DFT results

Crystal	Space group	Functional	Calculated band gap [eV]	observed
Sr2MnFeO6	P4/mmm, No. 123	r2SCAN+U	0.00	-
K2Zn3S4	Ibam, No. 72	HSE	3.77	K2Zn3S4 (P2/c): band gap = 3.7 eV (powder, diffuse reflectance)
tellurium chloride pentafluoride	P1, No. 1	HSE	4.87	-
CsPaO3	Pm-3m, No. 221	HSE	4.78	-
Ba4Ag3F11	R3m, No. 160	r2SCAN+rVV10	0.63	-
AgLaOS	P4/nmm, No. 129	r²SCAN	1.77	-
Cs3TlV2O6F2	P21/m, No. 11	HSE	4.99	-
Pb2OSe	Pnma, No. 62	HSE	1.31	-
MoS3Cl	C2, No. 5	DD-r2SCANH with spin-orbit coupling	1.35	-
HT-TiPtGe	Pnma, No. 62	r²SCAN	0.00	-
ScRh3B	Pm-3m	r²SCAN	0.00	-
ordered Mg0.8Zn0.2O	I4/m, No. 87	evGW0	6.62	-
NaAlTe2	I-42d, No. 122	HSE	3.09	-
half-Heusler ScPtSb	F-43m, No. 216	r²SCAN	0.75	-
Ba3Cu2Au2	Imm2	GGA-PBE	0.00	-
BaBe3O4H	Pmn21, No. 31	GW (G0W0@r2SCAN)	6.95	-
Ba2ThZrO6	Fm-3m, No. 225	HSE	5.22	-
sodium peroxide	P63/mmc, No. 194	HSE	3.89	-
ZrV2Ru5Ge2	R-3m, No. 166	r²SCAN	0.00	-
NaBaHTe	P-6m2, No. 187	HSE	2.51	-
γ-copper(I) iodide	F-43m, No. 216	HSE06+D3	2.74	band gap = 3.0 eV (approximate)
sodium ferrate	Cmcm, No. 63	r2SCAN+U	1.84	-
ZrGeTe	Cmcm	GGA-PBE	0.00	ZrGeTe (tetragonal ZrSiS-type (PbFCl-type), P4/nmm): band gap = 0 eV (metallic, no gap)
LaCu2GaSe4	I-42m, No. 121	HSE	0.86	-
Zn2CO4	Pnma, No. 62	HSE	5.03	-
Ni6SnTe2	I4mm	r²SCAN	0.00	-
Cu2ScAlO4	C2/m, No. 12	HSE	3.36	-
TiP2S6	Fdd2, No. 43	HSE	2.27	-
Cs2SnCl4	I4/mmm, No. 139	r2SCAN+rVV10	1.57	-
YNiIr2B2	Cmmm	r²SCAN	0.00	-
SrCaTi2O6	Pmn21, No. 31	HSE	3.78	-
ordered Sr0.25Ca0.75O	Cmmm, No. 65	evGW0	6.46	-